Simulation summary

Ni2Fe (#139) was studied in DFT-r2SCAN, where its largest atomic moment equals 2.97 μB, its magnetisation equals 1.51 T, its size of the spin polarisation at Fermi level equals 54 % and its lead of parallel spins over the best other order equals 52 meV per magnetic atom. Experiment gives Ni2Fe (alloy, Fm-3m) a saturation moment per atom of 1.444 μB (2 K, SQUID). Within r2SCAN+U, Ti8O13 (#148) is found to have a largest atomic moment of 0.63 μB, a magnetisation of 0.00 T and a lead of parallel spins over the best other order of -7 meV per magnetic atom. gadolinium vanadate (GdVO4) (#141) was studied in DFT-HSE06 (remark: the magnetic order is undecided), where its largest atomic moment equals 6.89 μB, its magnetisation equals 0.00 T and its lead of parallel spins over the best other order equals -1 meV per magnetic atom. Mn2Si (P4/nmm) was studied in DFT-r2SCAN, where its largest atomic moment equals 3.63 μB, its magnetisation equals 0.00 T, its size of the spin polarisation at Fermi level equals 0.00 % and its lead of parallel spins over the best other order equals -16 meV per magnetic atom. Within DFT-r2SCAN, Y5As3 (#193) (remark: the magnetic order is undecided) is found to have a largest atomic moment of 0.20 μB, a magnetisation of 0.00 T, a size of the spin polarisation at Fermi level of 0.00 % and a lead of parallel spins over the best other order of -1 meV per magnetic atom. PdFe3 (#225) was studied in DFT-r2SCAN, where its largest atomic moment equals 3.17 μB, its magnetisation equals 2.08 T, its size of the spin polarisation at Fermi level equals 57 % and its lead of parallel spins over the best other order equals 172 meV per magnetic atom. Within DFT-r2SCAN, MoTl3F6 (#87) (remark: the magnetic order is undecided) is found to have a largest atomic moment of 1.70 μB, a magnetisation of 0.18 T and a lead of parallel spins over the best other order of 0.0 meV per magnetic atom. Within DFT-r2SCAN, Co2FeSi6 (#164) is found to have a largest atomic moment of 0.66 μB, a magnetisation of 0.00 T, a size of the spin polarisation at Fermi level of 0.00 % and a lead of parallel spins over the best other order of -5 meV per magnetic atom.